DFT results

Calculations on Hf2CBi (space group P63/mmc) with r2SCAN yield a lattice constant a of 3.446 Å, a lattice constant c of 14.10 Å, a density of 13.24 g/cm³, a mean distance to the nearest neighbour of 2.501 Å and a shortest distance between two atoms of 2.306 Å.

Calculations on a 2D sheet of ZrHf3S8 (space group R-3m) (2-layer slab) with HSE06+D3 yield an electron affinity of 5.07 eV.

Calculations on a neutral vacant O site in double perovskite ReCoBa2O6 (pure-element reservoirs, 40-atom supercell) with PBEsol (remark: not the ground state; doubtful) yield a defect formation energy of 4.59 eV.

With HSE06, we obtain for a Sn dopant on a Si site (site 2 of 2) in Pt10GeSi4 (space group P-1) (1 of 8 replaced) a density of states within about 0.4 eV of the Fermi level of 0.173 states/eV per atom.

Calculations on a neutral vacant In site in InFe4Ta (space group F-43m) (periodic cell with 24 atoms) with r2SCAN yield a density of states within about 0.4 eV of the Fermi level of 0.789 states/eV per atom, a spin polarisation near the Fermi level of -27.13 %, a net spin moment of the cell of 31.79 μB and a largest spin moment on one atom of 2.516 μB.

With LDA+U, we obtain for V2CoK2O7 (space group P-421m) a largest spin moment on one atom of 2.613 μB.

Calculations on the (010) surface of Sc6ZnSe5 (space group C2/m) (11.4 Å film) with PBEsol yield a work function of 3.11 eV.

Calculations on Ga4Cu3ZnEu2 (space group Cm) with r2SCAN yield a net moment of 1.40 μB/atom.

With r2SCAN+D3(BJ), we obtain for a 2D sheet of SnHfS4 (space group P21/m) (1-layer) a cleavage energy of 0.30 J/m2.

With PET-OMAD-S (machine-learned potential), we obtain for a (10-10)-oriented PbCuY surface (space group P63mc) (15.8 Å thick) a surface energy of 1.36 J/m2.

With vdW-DF2, we obtain for a (11-20)-oriented AlCuPt surface (space group P-3m1) (6.4 Å thick) (remark: doubtful) a density of states within about 0.2 eV of the Fermi level of 0.445 states/eV per atom.

With HSE06, we obtain for Cd3ZnSe4 (space group P-43m) a calculated widest gap near the Fermi level of 1.669 eV and a calculated gap between filled and empty levels of 1.669 eV.

With r2SCAN, we obtain for a Rh dopant on a Si site in FeCo2Si (space group Fm-3m) (1 of 8 replaced) a spin polarisation near the Fermi level of -7.05 % and a largest spin moment on one atom of 3.090 μB.

With r2SCANh, we obtain for a Bi dopant on a Ga site in wurtzite gallium(III) phosphide (space group P63mc) (doped with 12.5% bismuth) a calculated widest gap near the Fermi level of 0.762 eV and a calculated gap between filled and empty levels of 0.762 eV. In experiments on GaP (P63mc), the band gap is 2.19 eV (nanostructure, film, 10 K, photoluminescence excitation).

Calculations on ZnCu4La5 (space group P4/mmm) with PET-OMat-S (machine-learned potential) yield a lowest optical phonon at the zone centre (negative if imaginary) of 29.01 cm⁻¹.

Calculations on CrW4V5 (space group P4/mmm) with optPBE-vdW yield a density of states within about 0.2 eV of the Fermi level of 0.858 states/eV per atom.